crystal  space group  theory  remark  longitudinal acoustic velocity (polycrystalline average) [km s⁻¹]  isotropic aggregate VS [km s⁻¹]  Debye temperature derived from elastic moduli [K]  experiment
AlN  Fm-3m  r2SCAN meta-GGA  -  12.06  7.664  1244  AlN (P63mc): longitudinal speed of sound 10.92 km/s (single crystal, average of measured single-crystal elastic constants), transverse speed of sound 6.27 km/s (ceramic, hot pressed, 1% porosity), Debye temperature 988 K (300 K)
cubic gallium antimonide  -  DFT (PBEsol)  doubtful: the k-mesh, or the interpolation on it, may be too coarse  3.878  2.202  238.5  longitudinal speed of sound 4.26 km/s (298 K), transverse speed of sound 2.52 km/s, Debye temperature 266 K (referred to 0 K)
zinc-blende cuprous bromide  -  PET-MAD-S 1.6 (machine-learned potential)  -  3.571  1.447  172.7  longitudinal speed of sound 3.33 km/s (single crystal, low temperature, resonant Brillouin scattering), Debye temperature 207 K (300 K)
Zn2SnGeO6  R3  DFT (PBE)  -  5.544  2.446  368.1  -
cubic cadmium selenide  No. 216  revPBE+D3(BJ)  -  3.511  1.512  166.8  CdSe (P63mc): longitudinal speed of sound 3.68 km/s (polycrystal, 295 K, ultrasonic pulse-echo), transverse speed of sound 1.622 km/s (polycrystal, 295 K, ultrasonic pulse-echo), Debye temperature 181 K
Ag4Br3Cl  P-43m  r2SCAN meta-GGA  -  2.672  0.633  69.69  -
Sn2GeSi9  No. 157  DFT (PBEsol)  -  6.352  3.662  430.0  -
InGa2Al3P6  No. 157  GFN1-xTB (tight binding)  -  6.024  3.270  385.3  -
AlInS3  No. 161  WC  -  5.889  3.127  385.8  -
RbKPtCl6  No. 216  DFT (PBEsol)  -  2.626  1.480  165.2  -
ordered In0.75Ga0.25Sb0.25P0.75  No. 38  DFT (PBEsol)  -  4.572  2.511  281.0  -
ordered In2.5Ga0.5AsN2  No. 8  MACE-MPA-0 (machine-learned potential)  -  4.627  2.262  284.6  -
AlSb  F-43m  DFT (PBEsol)  -  4.683  2.615  281.0  longitudinal speed of sound 4.91 km/s, transverse speed of sound 2.84 km/s, Debye temperature 292 K
zinc-blende Si0.5Ge0.5  -  DFT (PBE)  -  6.261  3.823  447.8  -
PbF2 (lead(II) fluoride)  No. 225  DFT (PBEsol)  -  3.711  1.740  226.5  longitudinal speed of sound 3.431 km/s (fluorite, 300 K, Hill average of single-crystal elastic constants, ultrasonic pulse), transverse speed of sound 1.72 km/s (fluorite, polycrystal), Debye temperature 225 K (cubic, single crystal)
ordered Sr0.5Ca0.5MgO4  No. 2  DFT (PBEsol)  -  6.597  3.208  475.9  -
In4AlGaAs6  No. 8  PET-MAD-S 1.6+D3(BJ) (machine-learned potential)  -  4.330  2.360  264.4  -
Al2InGaSb4  P-42m  PET-OMAD-S (machine-learned potential)  -  4.099  2.295  244.2  -
zinc-blende aluminum arsenide  -  DFT (PBEsol)  -  5.816  3.264  380.4  longitudinal speed of sound 5.7 km/s (approximate, derived from GaAs/AlAs superlattice line frequencies with elastic model, along growth axis, Raman folded acoustic phonons), Debye temperature 417 K (sphalerite)
Ga3Al2PSbAs3  Cm  PET-OMat-S (machine-learned potential)  -  5.016  2.929  333.9  -
ordered ScAl0.5In0.5O3  No. 146  DFT (PBEsol)  -  7.793  4.073  608.8  -
Nb3Bi  Pm-3n  SevenNet-0 (machine-learned potential)  -  3.950  1.679  209.3  -
ordered Mg0.5Zn0.5HfO3  No. 146  DFT (PBE)  -  6.072  3.303  481.7  -
AlIn5P2As3Sb  P1  PET-MAD-S 1.6 (machine-learned potential)  -  4.337  2.344  258.1  -